compound  space group  functional  remark  magnetic moment [μB per atom]  experiment
FeF$_{3}$  #204  r2SCAN+U  -  0.00  -
MgNiTeO6  P-31c  r2SCAN+U  -  0.00  -
GdRh$_{3}$C  #221  r2SCAN  the magnetic order is undecided  1.40  saturation moment per atom = 1.402 μB (cubic perovskite, powder, in a saturating field, SQUID magnetometry)
Na$_{4}$CoO$_{4}$  #14  r2SCAN  -  0.00  -
VNaP2S6  P2/c, No. 13  r2SCAN  -  0.00  -
AuUTe  Pnma  r2SCAN  -  1.00  -
K$_{2}$CrCl$_{4}$  #14  r2SCAN+rVV10  -  0.00  -
CoNi$_{14}$In$_{7}$  #38  r2SCAN  -  0.00  -